According to r2SCAN meta-GGA, Ta3S4 in P-3m1 has a volume of 17 Å3/atom.

At the r2SCAN meta-GGA level, Ce1 Ga6 Pd1 in P4/mmm (remark: the magnetic order is undecided) shows a magnetic moment of 0.1 Bohr magnetons per atom. As measured, it has a saturation moment per atom of 0.1375 μB (layered tetragonal, single crystal, in a saturating field, 2 K, SQUID magnetization).

At the r2SCAN meta-GGA level, Li2 N2 Th1 in P3̄m1 shows a crystal density of 7.00 g/cm³, a decomposition energy (negative if stable) of -114 meV per atom and a cohesive energy of the solid of 4.95 eV per atom. Experimentally, Li2 N2 Th1 (P-3) has a density of 6.98 g/cm³ (X-ray density).

According to the study of doping limits (r2SCAN+rVV10, against HSE06's band edges), RbLiMoO4 in Cc has an n-type doping limit below the CBM of 0.88 eV.